Simulation summary

RbZn2BO3Cl2 in R32 by hybrid DFT (HSE06) -> lattice constant a 4.978 Å, lattice constant c 27.80 Å, density 2.888 g/cm³, mean distance to the nearest neighbour 1.918 Å, mean distance from Zn to its 3 nearest neighbours 1.958 Å; vs expt.: a = 4.961, c = 27.221 Å (single crystal, 293 K, single-crystal X-ray diffraction)
ScO₂ (scandium oxide) in #2, +3% uniaxial strain parallel to [001] by DFT (r2SCAN) -> lattice constant a 3.452 Å, lattice constant b 5.224 Å, lattice constant c 6.258 Å, density 3.852 g/cm³, mean distance to the nearest neighbour 1.910 Å, shortest distance from Sc to its first shell of neighbours 2.036 Å